First-principles data

We ran GGA-PBE on Lu2PdNiGe2 [Pmmn] and found that its volume is 17.9 Å³/atom.

As measured, unstrained NiFe (P4/mmm) has a volume of 11.49 Å³/atom (diffraction). We ran SevenNet-l3i5 (machine-learned potential) on NiFe [P6̄m2, #187] (under uniaxial strain of -2.4% in the [11̄00] direction) and found that its volume is 11.2 Å³/atom.

We ran GGA-PBE on CsLaZr2O6 [Amm2] (-2% uniaxial strain along [010]) and found that its volume is 14.8 Å³/atom.

When SrPbZrHfO₆ [I4̄, #82] is calculated with GGA-PBE, the volume is 14.2 Å³/atom.